Simulation summary

EAM (force field) run on CsCl-type MgAu finished: V/N = 19.1 A^3/atom; vs expt.: volume 17.31 Å³/atom (diffraction)
SevenNet-l3i5+D3(BJ) (machine-learned potential) run on ScGaAl2N4 (P4mm) finished: formation energy per atom = -1.20 eV atom⁻¹
revTPSS run on rhombohedral CdHgSe₂ (R3m) finished: computed E_gap = 0.00 eV
SevenNet-l3i5 (machine-learned potential) run on cubic NaAu₂Sb (Fm3̄m) finished: V/N = 21.1 A^3/atom
PET-OMat-S (machine-learned potential) run on trigonal GaAl₂PAs₂ (P3m1) finished: V/N = 22.7 A^3/atom
GW (G0W0@PBE) run on zinc-blende AlP (F4̄3m), +1% biaxial strain parallel to (001) finished: computed E_gap = 2.19 eV; vs expt.: unstrained AlP (F-43m): band gap 2.43 eV
DFT (LDA) run on KLaS2 (R-3m), +4.5% biaxial strain in the (0001) plane (remark: without LO-TO splitting) finished: highest phonon wavenumber at q = 0 (without LO–TO splitting) = 226 cm-1
DFT-PBE run on rock-salt LiCl finished: V/N = 17.2 A^3/atom; vs expt.: volume 17.00 Å³/atom (diffraction)
PET-OMat-S (machine-learned potential) run on monoclinic GaAl₂P₂As (Cm) finished: V/N = 21.7 A^3/atom
PBEsol on HSE06 bands + spin-orbit coupling run on NaCl-type MgSe, at p = 4.5 GPa finished: isotropically averaged electron mobility μe at 300 K = 178.4 cm²/Vs, 300 K hole mobility μp, avg. over crystal directions = 32.83 cm²/Vs
MACE-MPA-0+D3(BJ) (machine-learned potential) run on hexagonal GeSiC₂ (P6̄m2) (remark: doubtful: it relaxed to a cell whose proportions differ from the given one's by over 8%) finished: V/N = 15.4 A^3/atom
DFT-PBEsol run on hexagonal Ru₃Pt (P6̄m2) (remark: without LO-TO splitting) finished: highest phonon wavenumber at q = 0 (without LO–TO splitting) = 288 cm-1
DFT-PBEsol run on NbRu2 (I4/mmm) finished: V/N = 14.9 A^3/atom
PET-OMAD-S (machine-learned potential) run on AlB2-type HfB2 (P6/mmm) finished: V/N = 9.8 A^3/atom; vs expt.: volume 9.90 Å³/atom (diffraction)
DFT-PBEsol run on cubic TaWNb₂ (Fm3̄m) finished: DOS near EF (about ±0.2 eV) = 1.017 states/eV per atom, ⟨vF⟩ = 6.320 10⁵ m/s, Voigt–Reuss–Hill shear modulus = 59.15 GPa, E_VRH = 162.9 GPa, elastic tensor component C11 = 322.3 GPa, elastic tensor component C12 = 170.8 GPa
PET-OMAD-S (machine-learned potential) run on low quartz (SiO₂), -2.4% biaxial strain parallel to (0001) finished: V/N = 12.3 A^3/atom; vs expt.: unstrained SiO2 (P3221): volume 13.03 Å³/atom (diffraction)